DFT results

With GGA-PBEsol, we obtain for In substituting for Mg (14-fold site) in Mg2Au4AgZn [P4/mmm] (1 in 8) a ΔE_sub of 0.8 eV.
With r²SCAN, we obtain for GaAlAsSb(010) surface [No. 8] (t_film = 10.6 Å) (remark: doubtful) a N(E) within ~0.2 eV of E_F of 0.310 states/eV per atom.
With GGA-PBEsol, we obtain for W2Pt6CuAg3 [I4mm] an average volume per atom of 15 Å^3/atom.
With HSE06, we obtain for a (10-10)-cut slab of intermetallic ScZr8 (thickness ≈ 7 Å, indexed as {11-20} in the underlying hexagonal cell, Ti substituted for the outermost Zr) (remark: doubtful) a work function Φ of 3.9 eV.
With r²SCAN+D3(BJ), we obtain for a sheet of TiBr2 [C2/m] (4 layers) a cleavage energy of 0.3 J/m^2.
With HSE06, we obtain for Fe substituting for Si in Mg2SiO4 [P-3m1] (1 in 6) a calculated ε(lowest unoccupied) − ε(highest occupied) of 1.411 eV, a total magnetization of the cell of 4 μB and a largest on-site spin moment of 3.442 μB.
With GW (G₀W₀@PBE), we obtain for substitutional Tl on the K site (Tl(K)) in rubidium potassium aluminum fluoride RbKAlF5 [No. 47] (substituted fraction x = 1/4) a calculated largest energy gap near the Fermi level of 8.729 eV and a calculated ε(lowest unoccupied) − ε(highest occupied) of 8.729 eV.
With r²SCAN+D3(BJ), we obtain for Zn substituting for Ga (4-fold site) in Ga2Se3 [C2/m] (1 in 12) a calculated largest energy gap near the Fermi level of 1.645 eV and a calculated ε(lowest unoccupied) − ε(highest occupied) of 0.000 eV. Measurements on undoped Ga2Se3 (Cc) find a band gap of 2.28 eV (optical absorption edge).